1. titanium cobalt silicide (TiCoSi) (No. 189), under uniaxial strain of +1.2% in the [112̄0] direction: DFT-PBEsol lowest zone-centre optic mode frequency (negative when imaginary) 97.22 cm⁻¹
2. calcium iridium oxide (CaIr₂O₆) (No. 162): DFT-PBEsol (remark: doubtful) volume 12.8 A^3/atom
3. intermetallic TaNi₅ (No. 189): RPA@r²SCAN heat of formation -0.18 eV/atom
4. ordered In₀.₃₇₅Ga₀.₆₂₅Se₀.₆₂₅S₀.₃₇₅ (No. 156), pressurized to 4 GPa: r²SCAN+D3(BJ) volume 22.9 A^3/atom
5. intermetallic TaCu₂In (No. 225), (110) in-plane biaxial strain of +3%: DFT-HSE06 volume 15.9 A^3/atom
6. Cd6S5Se (R3m): DFT-r2SCAN volume 25.9 A^3/atom
7. calcium magnesium carbide (Ca₃MgC₆) (No. 6): DFT-r2SCAN electron effective mass 0.81 m₀
8. Zr5Cd (Cmmm): DFT-PBEsol lowest zone-centre optic mode frequency (negative when imaginary) 104.3 cm⁻¹
9. CoC₂N₂S₂ (No. 12): r²SCAN+rVV10 maximum local spin moment 2.476 Bohr magnetons; vs experimental value: ordered moment = 3.018 μB (for Co, 1.5 K, powder neutron diffraction)
10. Zr₂N₂Te (No. 194), (0001) in-plane biaxial strain of +1%: r²SCAN+rVV10 volume 16.8 A^3/atom
11. Ga₅AlP₂As₄ (No. 146): GAM volume 23.2 A^3/atom
12. CdAlSbTe (No. 160): DFT (LDA) volume 30.4 A^3/atom
13. cubic double perovskite Ba₂BiTaO₆: DD-r²SCANH theoretical lowest direct band-gap energy E_dir 4.159 eV; vs experimental value: Ba2BiTaO6 (R-3): band gap = 3.2 eV (film, 40 nm, optical absorption)
14. barium gold nitride (Ba₂AuN) (No. 160): r²SCAN+rVV10 electron effective mass 0.44 m₀
15. yttrium niobium oxide (Y₃NbO₇) (No. 63): DFT-PBEsol heat of formation -3.41 eV/atom
16. tetragonal bismuth oxide bromide (No. 129): HSEsol volume 20.9 A^3/atom; vs experimental value: volume = 20.64 Å³/atom (diffraction)